- ordered ZrS1.5Se0.5 (Pmn21, orthorhombic), atomically thin sheet, 2-layer stack: mBEEF (remark: doubtful) ionization energy 6.69 eV; vs experimental value: ZrS1.5Se0.5 (alloy, P-3m1): ionisation energy = 6.74 eV ((001) face, photoemission threshold)
- ordered GaP0.6As0.4 (Imm2, orthorhombic), (010)-oriented surface, d_slab = 9.8 Å: r2SCAN meta-GGA ionization energy 5.43 eV
- ZnCdMgTe3, (010) slab, about 9 Å thick, orientation given in the ordered crystal's axes, with sulfur in place of the outermost tellurium: r2SCAN meta-GGA ionization energy 5.79 eV
- BaO, (10-10) slab, ca. 8 Å thick, outermost barium exchanged for strontium: DFT (PBEsol) ionization energy 3.25 eV
- ordered Si0.5Sn0.5 (P63mc, hexagonal), (11-20)-oriented surface, H-terminated 6.3 Å slab: DFT-LDA ionization energy 5.08 eV
- AuSrP (I-4m2, tetragonal), (100)-oriented surface, d_slab = 4.3 Å: TASK ionization energy 1.64 eV
- ordered In0.5Al0.5Se (Cc, monoclinic), (010)-oriented surface, d_slab = 4.3 Å: HISS ionization energy 5.64 eV
- RuVBaO6 (P312, trigonal), (11-20)-oriented surface, d_slab = 5.1 Å: r2SCAN+D3(BJ)-ATM (remark: not the ground state) ionization energy 5.83 eV
- WMoSSe3 (Pm), sheet, 2 layers: DFT-LDA (remark: doubtful) ionization energy 5.63 eV
- Fr2Se, (110) slab, ca. 15 Å thick, outermost francium exchanged for cesium: HSE12 ionization energy 3.75 eV
- PbS (P21/m, monoclinic), (010)-oriented surface, d_slab = 6.0 Å: WC ionization energy 5.14 eV; vs experimental value: PbS (Fm-3m): ionisation energy = 5 eV (photoemission threshold)
- V2HfO6 (C2/m, monoclinic), (110)-oriented surface, d_slab = 9.7 Å: r2SCAN meta-GGA ionization energy 5.25 eV
- TaAgSrS4 (P21/m, monoclinic), (100)-oriented surface, d_slab = 11.8 Å: WC ionization energy 5.80 eV
- scheelite VLuO4, (101)-oriented surface, d_slab = 4.5 Å: r2SCAN+rVV10 ionization energy 7.45 eV
- Zn2BaSb2 (P-3m1, trigonal), (10-11)-oriented surface, d_slab = 10.5 Å: HSE12s (remark: doubtful: this k-mesh is coarse for a metal) ionization energy 3.93 eV
- ZrCu2Rb2S4 (C2/m, monoclinic), (010)-oriented surface, d_slab = 3.8 Å: HSE06 hybrid DFT ionization energy 4.61 eV
- KCl2 (C2/m, monoclinic), (010)-oriented surface, d_slab = 4.3 Å: TASK ionization energy 6.60 eV
- Al4GaAs3Sb2 (I-4m2, tetragonal), (100)-oriented surface, d_slab = 4.2 Å: HISS ionization energy 5.82 eV
- InCaBr3, (010) slab, ca. 14 Å thick, outermost indium exchanged for thallium: DFT-LDA ionization energy 5.57 eV
- InTl4Br5 (I4/m, tetragonal), (100)-oriented surface, d_slab = 10.3 Å: DFT-LDA ionization energy 5.58 eV
- HfZrO4 (I41/amd), (110) surface, 7.1 Å film: N12 ionization energy 5.12 eV
- ZnCa5O6 (C2/m, monoclinic), (010)-oriented surface, d_slab = 5.0 Å: DFT (PBEsol) ionization energy 3.00 eV
- CuGd3O6 (P-1, triclinic), (110)-oriented surface, d_slab = 8.8 Å: HSE06 hybrid DFT ionization energy 6.48 eV
- MnKO4 (Pnma, orthorhombic), (001)-oriented surface, d_slab = 11.1 Å: DFT (PBEsol) ionization energy 7.58 eV